## CuSiP2 [I-42d], -2.4% uniaxial strain along [100]
LDA results
calculated band-gap energy: 0.00 eV

## Cs2PdBi2 [Cmcm]
HSE06 results
calculated band-gap energy: 1.01 eV

## C2CdN2Se2 [C2/m], at 0.5 GPa
r²SCAN+D3(BJ) results
calculated band-gap energy: 1.55 eV

## C4H6As10 [P21/c], at 2 GPa
HSE06+D3(BJ) results
calculated band-gap energy: 0.24 eV

## Re2SSeTe2 [P3m1], on the lattice of W2SSeTe2
TASK results
calculated band-gap energy: 0.00 eV

## La4Ni3PtO10 [P-1], -3% biaxial strain in the (001) plane
HSEsol results
calculated band-gap energy: 2.75 eV

## C38H22 [P21/c], at 2 GPa
r²SCANh results
calculated band-gap energy: 1.83 eV

## LuPt5 [P6/mmm]
vdW-DF-cx results
calculated band-gap energy: 0.00 eV

## Nb2WReS8 [Amm2]
r²SCAN+rVV10 results
calculated band-gap energy: 0.00 eV

## CrRu3 [Pmm2]
HSE03 results
calculated band-gap energy: 0.00 eV

## naphthalene (C10H8), at 1 GPa
HSE06+D3(BJ) results
calculated band-gap energy: 3.81 eV
experiment: C10H8 (P21/c) at ambient pressure: band gap = 5.0 eV (lower end of the quoted range of measured gaps)

## BaCu2O2 [I41/amd]
B3PW91 results
calculated band-gap energy: 3.05 eV

## TaNb3Pd2Si4 [Cm]
HSE06 results
calculated band-gap energy: 0.00 eV

## Ta2MoO8 [Cmm2], +2.4% biaxial strain in the (100) plane, other dimensions held
PBE0@PBE results
calculated band-gap energy: 3.53 eV

## ScN [P-6m2]
r²SCAN+SOC results
calculated band-gap energy: 0.19 eV
experiment: ScN (Fm-3m): band gap = 0.9 eV

## C20H17ClN2O4 [P1], at 8 GPa
optB88-vdW results
calculated band-gap energy: 2.91 eV

## NiAgPd2In2 [P3m1], -2% biaxial strain in the (11-20) plane
HISS results
calculated band-gap energy: 0.00 eV

## Au2SiO3 [P21/m]
HSE06+D3(BJ) results
calculated band-gap energy: 2.14 eV

## Ti6AlSnC2 [Fm-3m]
r2SCAN results
calculated band-gap energy: 0.00 eV

## C4H6N2Se3 [P21/c], on the lattice of C4H6N2S3
r²SCAN+D4 results
calculated band-gap energy: 2.45 eV

## SiF4 [C2/c], +2% biaxial strain in the (001) plane
HSE06+D3 results
calculated band-gap energy: 10.26 eV

## SO2 [Aea2], -2% uniaxial strain along [010]
B1WC results
calculated band-gap energy: 4.38 eV

## Ru3CuCo3 [R3m]
PBEsol results
calculated band-gap energy: 0.00 eV

## SnGeSi6 [I-4], +1.2% biaxial strain in the (100) plane
HSE06 results
calculated band-gap energy: 0.94 eV